Computed values

compound  space group  case  theory  remark  result  measured
Ca2MgRh2  Immm  -  BEEF-vdW  -  V/N 22 Å³ per atom  -
monoclinic NiO₄V  P2/c  -  r²SCAN  -  V/N 9 Å³ per atom  -
tetragonal ClCoO₃Sr₂  P4/nmm  non-spin-polarized  r2SCAN+rVV10  -  V/N 15 Å³ per atom  ClCoO3Sr2 (P4/nmm): volume 15.22 Å³/atom (diffraction)
orthorhombic Cu₂Nb  Immm  -  PET-OMat-S (machine-learned potential)  doubtful: it relaxed to a cell whose proportions differ from the given one's by over 8%  V/N 14 Å³ per atom  -
tetragonal Cu₂HfZn  P4/mmm  lattice fixed to that of TiCu₂Zn  r²SCAN  without LO-TO splitting  highest Γ-point phonon frequency 242 cm^-1  -
monoclinic H₈NC₃Cl  P2₁/c  [010] axis strained uniaxially by +2.4%  r²SCAN  -  static relative permittivity 4  -
tetragonal Mn₂Sn₂Tm  I4/mmm  -  r²SCAN  doubtful  V/N 23 Å³ per atom  -
tetragonal FeRh₄SnZn₂  P4/mmm  -  LDA  -  orbital magnetic moment μ_L of the most magnetic species 0.073 μ_B; VRH Poisson's ratio 0.322; polycrystalline longitudinal sound velocity 5.597 km s⁻¹; isotropic aggregate V_S 2.870 km s⁻¹; Debye temperature (elastic) 402.0 K  -
hexagonal GaRhZr  P6̄2m  -  WC  -  electronic DOS in a window of about ±0.2 eV centered on the Fermi energy 0.622 states/eV per atom  -
TiPt2S2Se4  P-3m1  -  r2SCAN+D3(BJ)  -  formation enthalpy -0.8 eV/atom  -
cubic IrO₃Ru  Pm3̄m  -  PBEsol  doubtful  electronic DOS in a window of about ±0.2 eV centered on the Fermi energy 1.146 states/eV per atom; near-E_F spin polarization -34.19 %  -
orthorhombic HfMoSi  Pnma  -  vdW-DF-cx  -  electronic DOS in a window of about ±0.4 eV centered on the Fermi energy 0.456 states/eV per atom  -
Ga4P3N  Pm-3m  -  GFN1-xTB (tight binding)  -  bulk modulus B 85 GPa  -
AuCu2GeTe4  Ama2  -  SevenNet-0 (machine-learned potential)  -  Hill-averaged shear modulus G_H 7.04 GPa; VRH Young's modulus 20.22 GPa; maximum phonon frequency at Γ (simulation cell) 182.9 cm^-1; relative energy E_rel (reference: I4̄2m ordering) 8.891 meV/atom; VRH Poisson's ratio 0.435; polycrystalline longitudinal sound velocity 3.035 km s⁻¹  -
monoclinic CdI₃  C2  -  LDA  doubtful: it relaxed to a cell whose proportions differ from the given one's by over 8%  formation enthalpy -0.9 eV/atom  -
cadmoindite (CdIn₂S₄)  -  -  PBEsol  -  electron effective mass m* 0.11 m_0  electron mass 0.19 m_e (single crystal, density-of-states mass from Seebeck and Hall measurements)
MnPtCu2  P4/mmm  at 7.5 GPa  SevenNet-0 (machine-learned potential)  -  V/N 13 Å³ per atom  -
hexagonal titanium monosulfide  P6̄m2  external pressure of 16 GPa  r²SCAN  -  computed VBM–CBM gap 0.0 eV  -
orthorhombic ordered In₀.₅Al₀.₅N  Pmc2₁  -  PBEsol  -  polycrystalline longitudinal sound velocity 7.018 km s⁻¹; isotropic aggregate V_S 3.797 km s⁻¹; Debye temperature (elastic) 540.0 K  -
NiO2  Fm-3m  -  r²SCAN  -  electronic DOS in a window of about ±0.2 eV centered on the Fermi energy 0.736 states/eV per atom; mean carrier speed at the Fermi energy 2.752 10⁵ m/s  -
triclinic Mg₂O₇SrTi₂  P1  -  r²SCAN  doubtful  harmonic mean of the directional hole effective masses 1.793 m_0  -
triclinic C₂₀H₁₆  P1̄  external pressure of 4.5 GPa  r2SCAN+D3(BJ)  doubtful  harmonic mean of the directional hole effective masses 2.109 m_0  -
MnCo2Sn  Fm-3m  +1.5% biaxial strain in the (111) plane  PBEsol  -  V/N 13 Å³ per atom  unstrained MnCo2Sn (Fm-3m): volume 13.57 Å³/atom (diffraction)
YRu2AsP  I4mm  -  PET-OMat-S (machine-learned potential)  without LO-TO splitting  highest Γ-point phonon frequency 372 cm^-1  -